Calculated properties

## TlCuCl2F in Cmme, #67
r²SCAN+rVV10 results
max. atomic moment: 0.65 μB
magnetization: 0.00 T
min(E<sub>non</sub>-FM) − E<sub>FM</sub>: -84 meV per magnetic atom

## tetragonal diiron boride
r2SCAN results
max. atomic moment: 2.45 μB
magnetization: 1.97 T
unsigned degree of spin polarisation at E<sub>F</sub>: 58 %
experiment: ordered moment = 1.9 μB (tetragonal CuAl2-type, for Fe), saturation magnetisation = 1.51 T (293 K)

## RuGdGe in Pnma
r2SCAN results
max. atomic moment: 7.11 μB
magnetization: 1.50 T
unsigned degree of spin polarisation at E<sub>F</sub>: 35 %
min(E<sub>non</sub>-FM) − E<sub>FM</sub>: 11 meV per magnetic atom

## NiBiSr<sub>2</sub>O<sub>6</sub> in I4/m
r2SCAN results
max. atomic moment: 1.43 μB
magnetization: 0.00 T
min(E<sub>non</sub>-FM) − E<sub>FM</sub>: -2 meV per magnetic atom

## CoKAs in P4/nmm
r2SCAN results
max. atomic moment: 0.95 μB
magnetization: 0.00 T
unsigned degree of spin polarisation at E<sub>F</sub>: 0.0 %
min(E<sub>non</sub>-FM) − E<sub>FM</sub>: -24.9 meV per magnetic atom

## Fe<sub>6</sub>Mn<sub>6</sub>Si<sub>5</sub> in I4/mmm
PBE results
max. atomic moment: 2.58 μB
magnetization: 0.53 T
unsigned degree of spin polarisation at E<sub>F</sub>: 29 %
min(E<sub>non</sub>-FM) − E<sub>FM</sub>: -25 meV per magnetic atom

## Th<sub>2</sub>Y<sub>3</sub>P<sub>4</sub> in R-3m
r²SCAN+rVV10 results
max. atomic moment: 0.13 μB
magnetization: 0.05 T
unsigned degree of spin polarisation at E<sub>F</sub>: 36 %
min(E<sub>non</sub>-FM) − E<sub>FM</sub>: 15.8 meV per magnetic atom

## Y3Mg3Co4 in Cmmm
r2SCAN results
max. atomic moment: 1.89 μB
magnetization: 0.37 T
unsigned degree of spin polarisation at E<sub>F</sub>: 23 %
min(E<sub>non</sub>-FM) − E<sub>FM</sub>: 2 meV per magnetic atom

## MoGdO<sub>4</sub>Cl in C2/m
r2SCAN results
max. atomic moment: 6.88 μB
magnetization: 0.00 T
min(E<sub>non</sub>-FM) − E<sub>FM</sub>: 0.0 meV per magnetic atom

## manganese metasilicate (MnSiO<sub>3</sub>) in R-3
r²SCAN+U+rVV10 results
max. atomic moment: 4.11 μB
magnetization: 0.00 T
min(E<sub>non</sub>-FM) − E<sub>FM</sub>: -73 meV per magnetic atom

## Mg<sub>3</sub>Fe<sub>2</sub>O<sub>8</sub>H<sub>4</sub> in P-3m1
HSE06+D3 results
max. atomic moment: 3.68 μB
magnetization: 0.00 T
min(E<sub>non</sub>-FM) − E<sub>FM</sub>: -194 meV per magnetic atom

## SnCo<sub>13</sub>La<sub>6</sub> in I4/mcm
r2SCAN results
max. atomic moment: 1.89 μB
magnetization: 0.64 T
unsigned degree of spin polarisation at E<sub>F</sub>: 31 %
min(E<sub>non</sub>-FM) − E<sub>FM</sub>: 12 meV per magnetic atom

## U<sub>3</sub>O<sub>5</sub>F<sub>2</sub> in C2/m
r2SCAN results
max. atomic moment: 1.71 μB

## FeLi<sub>3</sub>O<sub>4</sub> in Cmmm
r²SCAN+U results
max. atomic moment: 2.53 μB
magnetization: 0.00 T
unsigned degree of spin polarisation at E<sub>F</sub>: 0.0 %
min(E<sub>non</sub>-FM) − E<sub>FM</sub>: -5 meV per magnetic atom

## cadmium manganite (CdMn<sub>2</sub>O<sub>4</sub>) in I4<sub>1</sub>/amd
r²SCAN+U+rVV10 results
max. atomic moment: 3.34 μB
magnetization: 0.00 T
min(E<sub>non</sub>-FM) − E<sub>FM</sub>: -38 meV per magnetic atom

## Fe<sub>2</sub>YBr in P-3m1
r²SCAN+rVV10 results
remark: the magnetic order is undecided
max. atomic moment: 2.59 μB
magnetization: 0.59 T
unsigned degree of spin polarisation at E<sub>F</sub>: 15 %
min(E<sub>non</sub>-FM) − E<sub>FM</sub>: 0.0 meV per magnetic atom

## SrMnO3 in C2221
r²SCAN+U results
max. atomic moment: 2.51 μB
magnetization: 0.00 T
min(E<sub>non</sub>-FM) − E<sub>FM</sub>: -59 meV per magnetic atom
experiment: ordered moment = 2.27 μB (for Mn, at a low temperature, by neutron diffraction, on a powder)

## VMnO<sub>4</sub> in P-42<sub>1</sub>m
r2SCAN results
max. atomic moment: 2.50 μB
magnetization: 0.00 T
min(E<sub>non</sub>-FM) − E<sub>FM</sub>: -2.7 meV per magnetic atom

## Fe2RhAl2 in Cmmm
r2SCAN results
remark: the magnetic order is undecided
max. atomic moment: 2.81 μB
magnetization: 0.00 T
unsigned degree of spin polarisation at E<sub>F</sub>: 0.0 %
min(E<sub>non</sub>-FM) − E<sub>FM</sub>: -1 meV per magnetic atom

## V2Mn2FeB2 in Pmmn
r2SCAN results
max. atomic moment: 3.54 μB
magnetization: 0.00 T
unsigned degree of spin polarisation at E<sub>F</sub>: 0.0 %

## half-Heusler CoVSb
r2SCAN results
max. atomic moment: 1.56 μB
magnetization: 0.24 T
unsigned degree of spin polarisation at E<sub>F</sub>: 100 %
experiment: saturation moment per atom = 0.06 μB (C1b, annealed at 850 C, weak itinerant ferromagnet, static magnetization)

## Co<sub>2</sub>BaCsO<sub>5</sub> in Cm
r²SCAN+U results
max. atomic moment: 2.84 μB
magnetization: 0.00 T
min(E<sub>non</sub>-FM) − E<sub>FM</sub>: -268 meV per magnetic atom

## PbCo<sub>13</sub>La<sub>6</sub> in I4/mcm
r2SCAN results
max. atomic moment: 1.89 μB
magnetization: 0.63 T
unsigned degree of spin polarisation at E<sub>F</sub>: 30 %
min(E<sub>non</sub>-FM) − E<sub>FM</sub>: 11 meV per magnetic atom

## RuLaCaBaO<sub>6</sub> in P2<sub>1</sub>
r2SCAN results
max. atomic moment: 1.60 μB
magnetization: 0.00 T
min(E<sub>non</sub>-FM) − E<sub>FM</sub>: -7.4 meV per magnetic atom

## barium cobaltite (BaCoO<sub>3</sub>) in R-3m
r2SCAN results
max. atomic moment: 2.83 μB
magnetization: 0.37 T
unsigned degree of spin polarisation at E<sub>F</sub>: 100 %
min(E<sub>non</sub>-FM) − E<sub>FM</sub>: 10 meV per magnetic atom
experiment: BaCoO3 (hexagonal, chains of face-sharing CoO6 octahedra, P63/mmc): ordered moment = 0.53 μB (for Co, neutron powder diffraction)

## copper(II) chromate (CuCrO<sub>4</sub>) in Cmcm
r2SCAN results
max. atomic moment: 0.68 μB
magnetization: 0.00 T
min(E<sub>non</sub>-FM) − E<sub>FM</sub>: -6 meV per magnetic atom

## Na7Co4O12 in C2
r2SCAN results
remark: the magnetic order is undecided
max. atomic moment: 0.99 μB
magnetization: 0.25 T
unsigned degree of spin polarisation at E<sub>F</sub>: 100 %

## Ni<sub>4</sub>NpSi in Cmmm
r2SCAN results
remark: the magnetic order is undecided
max. atomic moment: 3.27 μB
magnetization: 0.49 T
unsigned degree of spin polarisation at E<sub>F</sub>: 23 %
min(E<sub>non</sub>-FM) − E<sub>FM</sub>: 0.8 meV per magnetic atom

## NaFeF3 in Pnma
r2SCAN results
max. atomic moment: 3.38 μB
magnetization: 0.00 T
min(E<sub>non</sub>-FM) − E<sub>FM</sub>: -41 meV per magnetic atom
experiment: ordered moment = 4.25 μB (for Fe, at 2 K, by neutron diffraction, on a powder)

## TaNi<sub>2</sub>Lu<sub>3</sub>O<sub>9</sub> in P2<sub>1</sub>2<sub>1</sub>2<sub>1</sub>
r²SCAN+U results
max. atomic moment: 1.67 μB
magnetization: 0.00 T
min(E<sub>non</sub>-FM) − E<sub>FM</sub>: -38 meV per magnetic atom

## V<sub>3</sub>B<sub>2</sub>O<sub>8</sub> in C2/m
PBE results
max. atomic moment: 1.08 μB
magnetization: 0.00 T
unsigned degree of spin polarisation at E<sub>F</sub>: 0.0 %
min(E<sub>non</sub>-FM) − E<sub>FM</sub>: -18 meV per magnetic atom

## NiPoF<sub>6</sub> in I4/m
r²SCAN+U results
max. atomic moment: 1.75 μB
magnetization: 0.00 T
min(E<sub>non</sub>-FM) − E<sub>FM</sub>: -5.6 meV per magnetic atom